Simulation summary

When cubic Sc2O in Fd-3m is calculated with DFT (r2SCAN), the atomic volume is 15.5 Å³ per atom.

When cubic VC is calculated with DFT (r2SCAN), the atomic volume is 8.9 Å³ per atom. Measurements on it find a volume of 9.14 Å³/atom (diffraction).

We ran r2SCAN+rVV10 on tetragonal Ca4As2O in I-42d and found that its atomic volume is 28.4 Å³ per atom.

When SO2F2 in P41212 is calculated with r2SCAN+rVV10, the atomic volume is 14.2 Å³ per atom.

When cubic ZrNb3C4 in Pm-3m is calculated with DFT (r2SCAN), the atomic volume is 11.7 Å³ per atom.

We ran DFT (r2SCAN) on tetragonal Co6GaGe in P4/mmm and found that its atomic volume is 11.3 Å³ per atom.

When Sc2TeO6 in P321 is calculated with DFT (r2SCAN), the atomic volume is 11.8 Å³ per atom.

We ran DFT (r2SCAN) on cubic TiMnFe4 in F-43m and found that its atomic volume is 12.9 Å³ per atom.

When 1T'-TaTe2 in C2/m is calculated with r2SCAN+rVV10, the atomic volume is 26.7 Å³ per atom. As measured, it has a volume of 26.32 Å³/atom (diffraction).

We ran DFT (r2SCAN) on cubic CuBC4N4 in P-43m and found that its atomic volume is 15.6 Å³ per atom.

When α-Zr in P63/mmc is calculated with DFT (r2SCAN), the atomic volume is 23.5 Å³ per atom. Measurements on it find a volume of 23.28 Å³/atom (diffraction).

When L12 Cu3Al is calculated with DFT (r2SCAN), the atomic volume is 12.1 Å³ per atom.